| formula | space group | case | method | result | measured |
|---|---|---|---|---|---|
| trigonal beryllium telluride | P-3m1 | - | HSE06+D3(BJ) | theoretical smallest direct gap 3.370 eV | BeTe (F-43m): smallest direct gap = 4.2 eV |
| ZnMoN2 | P63/mmc | -1.5% biaxial strain in the (10-10) plane | LAK | theoretical smallest direct gap 1.909 eV | - |
| rhombohedral cadmium hafnate | R-3 | - | DD-RSH-CAM | theoretical smallest direct gap 6.033 eV | - |
| wurtzite gallium(III) nitride | - | +2.4% strain applied along the [1-100] axis | N12-SX | theoretical smallest direct gap 3.300 eV | unstrained GaN (P63mc): band gap = 3.4 eV (bulk) |
| CsBeSb | P-6m2 | - | r²SCAN | theoretical smallest direct gap 1.134 eV | - |
| AgCd2GaSe4 | Pmn21 | on the lattice of AgCd2GaS4 | DFT-LDA | theoretical smallest direct gap 0.740 eV | unstrained AgCd2GaSe4 (Pmn21): band gap = 1.7 eV (293 K, optical absorption edge) |
| orthorhombic trifluorophosphine | Ama2 | under 1 GPa pressure | HSE06+D3(BJ) | theoretical smallest direct gap 7.421 eV | - |
| tetragonal Cu2Bi2O2SSe | P4mm | - | HSE06+D3(BJ) | theoretical smallest direct gap 1.670 eV; hole mass (harmonic mean over directions) 0.509 m_e; shear modulus (Hill average) 48.69 GPa; Young's modulus (Hill average) 126.1 GPa; elastic constant C11 183.1 GPa; elastic constant C12 81.86 GPa | BiCuOS0.5Se0.5 (alloy, P4/nmm): band gap = 0.89 eV (infrared diffuse reflectance) |